First-principles data

| formula | symmetry | system | measured | method | result |
|---|---|---|---|---|---|
| HfTiSi2 | P21/m | (110) surface, 15.1 Å film | - | DFT-r2SCAN | electron work function 3.3 eV |
| GaAlAsP | Cm | - | - | DFT-r2SCAN | length of lattice vector a 6.821 Å; lattice parameter b 11.81 Å; lattice constant c 6.819 Å; ρ 3.897 g/cc; avg. NN distance rNN 2.389 Å; lattice parameter β (conventional cell) 109.5 degrees |
| 4H-GaSe | - | nanosheet, thickness of 3 layers | GaSe (P63mc): band gap = 3.5 eV (film, 1 layer, 77 K, scanning tunnelling spectroscopy) | DFT (LDA) | calculated direct band gap 1.107 eV |
| Hf3TaC4 | P4/mmm | Ta-site Mn (MnTa), substituted fraction x = 1/4 | - | DFT-PBEsol | length of lattice vector a 3.222 Å; lattice constant c 9.075 Å; mean dopant–neighbour distance over the 6 closest atoms 2.251 Å; relative change in volume per atom -0.696 % |
| CsI | - | (110) film, about 10 Å thick, with Rb for the outermost Cs | - | DFT-r2SCAN | E_vac − E_CBM 1.6 eV |
| GaAlO3 | R3 | neutral Ga vacancy defect (VGa) (6-fold site), 40-site supercell | - | DFT-r2SCAN | total spin magnetic moment of the cell 3 μ_B; largest local spin magnetic moment μ_spin 0.282 μ_B |
| Ta2Nb4C3 | C2/m | - | - | DFT (LDA) | minimum atomic pair distance r_min 2.161 Å |
| ordered Na1.25Li0.75O | P-43m | - | - | PBEsol+D3(BJ) | average electron effective mass 0.42 m_0 |